When In_Rh (site 1 of 2) in NbRh (#51) (1/12 substitution) is calculated with DFT-HSE06, the energy of substitution is 1.40 eV.
When B4Co2Ta (#71) is calculated with PBEsol+DMFT, the largest screened d-shell local moment in the paramagnetic phase is 0.069 μ_B, the largest equal-time local magnetic moment of any d shell is 1.417 μ_B and the mass enhancement factor is 1.230.
We ran DFT-PBEsol on Co5IrTiV5 (#8) and found that its volume is 12.2 Å³ per atom.
We ran r²SCAN+rVV10 on Ta_Fe (next to 4 Fe and 4 Si) in Fe3Si (#225) (1/24 substitution) and found that its energy of substitution is 0.61 eV.
We ran DFT-PBEsol on the (11-20) surface of SrMgPd2 (R-3m) (6.8 Å film) and found that its calculated electronic band gap is 0.00 eV.
We ran PET-OMat-S (machine-learned potential) on Ga_Ge in AgCuGeHgTe4 (#82) (1/4 substitution) and found that its energy of substitution is -0.66 eV.
When P substituting for O (4-fold site) in MgCuVO4 (Cmcm) (1 in 16) is calculated with WC (remark: doubtful: it includes the strain energy of another functional's geometry), the energy of substitution is 5.39 eV.
We ran DFT-r2SCAN on Sb_Te in LiNaRb2Te2 (#115) (1/8 substitution) and found that its length of lattice vector a is 5.093 Å, its unit cell dimension c is 8.212 Å, its average nearest-neighbor distance at the 4-coordinate dopant site is 3.071 Å and its per-atom volume change ΔV/V_0 is 0.740 %.
When Zn_Al in AlNi2O4 (#141) (1/4 substitution) is calculated with r²SCAN+rVV10, the energy of substitution is 4.19 eV.
We ran DFT (LDA) on Na2Pb2S3 (#12) and found that its ΔH_f is -0.87 eV atom⁻¹.
We ran HSE12 on the O4TiZr(100) surface (#113) (7.1 Å thick film) and found that its calculated electronic band gap is 4.82 eV. Experimentally, bulk O4TiZr (alloy, Pbcn) has a band gap of 3.65 eV (diffuse reflectance at room temperature).
We ran OFR2 on Ag2S6TeV3 (#189) and found that its density of states N(E) averaged over approximately E_F ± 0.4 eV is 0.457 states/eV per atom.